We ran r2SCAN+rVV10 on gallium niobate [C2/m] and found that its volume per atom is 12 Å3/atom. When GaNbO4 (C2) is measured, the volume is 12.59 Å³/atom (diffraction).
We ran HSEsol on CuNOF4 [Cc] and found that its volume per atom is 13 Å3/atom.
When NiZnCu2O4 [C2/m] is calculated with r2SCAN+U, the volume per atom is 10 Å3/atom.
When Sn5S6 [C2/m] is calculated with r2SCAN+rVV10, the volume per atom is 24 Å3/atom.
When BiHf [P4/nmm] is calculated with r2SCAN+D4, the volume per atom is 27 Å3/atom.
When CaNa3Si8 [P-3m1] is calculated with DFT-r2SCAN, the volume per atom is 22 Å3/atom.
We ran rev-vdW-DF2 on ordered Cd0.5Zn0.5S [R3m] and found that its volume per atom is 22 Å3/atom.
We ran DFT-r2SCAN on Mo2V2LaBa3O12 [Pn-3m] and found that its volume per atom is 13 Å3/atom.
We ran DFT-r2SCAN on Pd2MgCaSr [Pnma] and found that its volume per atom is 24 Å3/atom.
We ran r2SCANh on Ti2AgLaO6 [P2/c] and found that its volume per atom is 12 Å3/atom.
When MgCu2Te2 [Fdd2] is calculated with DFT-r2SCAN, the volume per atom is 23 Å3/atom.
We ran DFT-r2SCAN on YMgGa6 [P4/mmm] and found that its volume per atom is 20 Å3/atom.
When Ga2Y4O9 [P21/c] is calculated with DFT-r2SCAN, the volume per atom is 14 Å3/atom.
We ran r2SCAN+rVV10 on CsAu9Ga16 [P4/mmm] and found that its volume per atom is 20 Å3/atom.
When BeRh3Mg2 [Cmmm] is calculated with DFT-r2SCAN, the volume per atom is 13 Å3/atom.
We ran DFT-r2SCAN on Zr3C2Cl2 [P63mc] and found that its volume per atom is 17 Å3/atom.
We ran DFT-r2SCAN on marcasite-type FeSe2 [Pnnm] and found that its volume per atom is 16 Å3/atom. As measured, it has a volume of 16.52 Å³/atom (198 K, diffraction).
When CaCeNb2O8 [C2] is calculated with DFT-r2SCAN, the volume per atom is 13 Å3/atom.
When BeGeB2N4 [I-42m] is calculated with DFT-r2SCAN, the volume per atom is 7 Å3/atom.
We ran DFT-r2SCAN on FePrO4 [Cmc21] and found that its volume per atom is 12 Å3/atom.
When AuCuO3 [Cc] is calculated with DFT-r2SCAN, the volume per atom is 12 Å3/atom.
We ran DFT-r2SCAN on ZrNb7 [R-3m] and found that its volume per atom is 19 Å3/atom.
We ran DFT-r2SCAN on BeB2O4 [R-3] and found that its volume per atom is 7 Å3/atom.
When Ga4CdON4 [P63mc] is calculated with DFT-r2SCAN, the volume per atom is 12 Å3/atom.
We ran DFT-r2SCAN on Y3Pd7Au2 [I4/mmm] and found that its volume per atom is 18 Å3/atom.
When Al2GaAgSb2Te2 [P-4m2] is calculated with r2SCAN+rVV10, the volume per atom is 30 Å3/atom.
When ordered Sn0.75Ge0.25Se [Pm] is calculated with r2SCAN+rVV10, the volume per atom is 26 Å3/atom.
We ran DFT-r2SCAN on CaDy3Mn4B16 [Pm] and found that its volume per atom is 10 Å3/atom.
We ran DFT-r2SCAN on CdGeO3 perovskite [Pnma] and found that its volume per atom is 10 Å3/atom. Experimentally, CdGeO3 (C2/c) has a volume of 12.98 Å³/atom (diffraction).
When Mg4BaLi2 [I4/mmm] is calculated with DFT-r2SCAN, the volume per atom is 28 Å3/atom.
We ran DFT-PBEsol on HfZrAlSi [Amm2] and found that its volume per atom is 18 Å3/atom.
When CuPt-type In0.5Ga0.5As is calculated with r2SCAN+rVV10, the volume per atom is 25 Å3/atom.